Formula & Space group & System & Functional & Volume [Å³/atom] & measured \\
\hline
rock-salt HfN & Fm-3m & +1% biaxial strain in the (001) plane & SevenNet-0 (machine-learned potential) & 12 & unstrained HfN (Fm-3m): volume 11.53 Å³/atom (diffraction) \\